{"formula": "AgAlSSe", "sg": "R3m", "case": "+1.5% biaxial strain in the (0001) plane", "xc": "DFT-PBEsol", "remark": "without LO-TO splitting", "highest Γ-point phonon frequency [cm-1]": 509}
{"formula": "CSi3", "sg": "P-4m2", "case": "+6.75% shear strain between [100] and [001]", "xc": "PET-MAD-S 1.6 (machine-learned potential)", "strain energy [meV/atom]": 23.56, "shearing stress [GPa]": 7.634}
{"formula": "NiAs-type CuSn", "sg": "P63/mmc", "xc": "DFT-PBE", "softest optical mode frequency at q = 0 (negative if unstable) [cm-1]": 105.7}
{"formula": "NaAu3O2", "sg": "P-3m1", "xc": "MACE-MPA-0 (machine-learned potential)", "remark": "without LO-TO splitting", "highest Γ-point phonon frequency [cm-1]": 497}
{"formula": "BaPbZr2O6", "sg": "I4mm", "case": "-0.8% biaxial strain in the (001) plane", "xc": "DFT-PBEsol", "directionally averaged hole effective mass (harmonic mean) [m0]": 1.008, "strain energy [meV/atom]": 1.910, "half-trace of the in-plane stress tensor (compression negative) [GPa]": -2.324}
{"formula": "AgReO4 scheelite", "xc": "mBJ", "calculated band gap [eV]": 2.8}
{"formula": "Ge5Si9", "sg": "R3m", "case": "+1.5% uniaxial strain along [0001], other dimensions held", "xc": "revTPSS", "calculated band gap [eV]": 0.4}
{"formula": "Fe2CoGa", "sg": "Fm-3m", "xc": "DFT (LDA)", "net magnetization [μB per atom]": 1.4, "experiment": "saturation moment per atom = 1.27 μB (L2_1)"}
{"formula": "C54 TiSi2", "sg": "Fddd", "case": "-1% biaxial strain in the (001) plane", "xc": "DFT (LDA)", "a [Å]": 4.686, "lattice constant b [Å]": 8.056, "c-axis length [Å]": 8.480, "density ρ [g cm⁻³]": 4.317, "mean nearest-neighbor separation [Å]": 2.508, "minimum distance from Ti to its nearest neighbors [Å]": 2.520, "experiment": "TiSi2 (Fddd): a = 4.8, b = 8.268, c = 8.552 Å (diffraction, on the paper's own axes); unstrained TiSi2 (orthorhombic, Fddd): density = 3.9 g/cm³"}
{"formula": "SnO", "sg": "Cmc2_1", "xc": "PBE+D3(BJ)", "directionally averaged hole effective mass (harmonic mean) [m0]": 0.910}
{"formula": "Na2TeO3", "sg": "Pma2", "case": "+1.5% uniaxial strain along [100], other dimensions held", "xc": "DFT-PBE", "calculated band gap [eV]": 2.6}
{"formula": "LiC", "sg": "Immm", "case": "+2.4% biaxial strain in the (001) plane", "xc": "CHGNet 0.3.0+D3(BJ) (machine-learned potential)", "mean atomic volume [Å³/atom]": 12, "experiment": "unstrained LiC (Immm): volume = 11.99 Å³/atom (diffraction)"}
{"formula": "pyrite-type ZnSe2", "case": "-2% uniaxial strain along [110]", "xc": "DFT-PBEsol", "density ρ [g cm⁻³]": 6.146, "mean nearest-neighbor separation [Å]": 2.450, "minimum distance from Zn to its nearest neighbors [Å]": 2.591, "longest Zn–X distance (X = first-shell neighbor) [Å]": 2.648, "average transverse strain [%]": 0.612}
{"formula": "GaBAsP", "sg": "R3m", "xc": "DFT (r2SCAN)", "directionally averaged hole effective mass (harmonic mean) [m0]": 0.221}
{"formula": "Li4Cu2GeSb", "sg": "P-4m2", "case": "+3.6% biaxial strain in the (100) plane", "xc": "LAK", "density of states within about 0.2 eV of the Fermi energy [states/eV per atom]": 0.204}
{"formula": "WC-type TaAs", "xc": "DFT (LDA)", "mean atomic volume [Å³/atom]": 17}